Benchmark for C12H26Cl2N2O2 (P-1)

### Volume
| source | value | notes |
|---|---|---|
| r2SCAN+rVV10 | 8.08 Å³/atom | calculated |
| measured | 8.47 Å³/atom | 173 K, diffraction |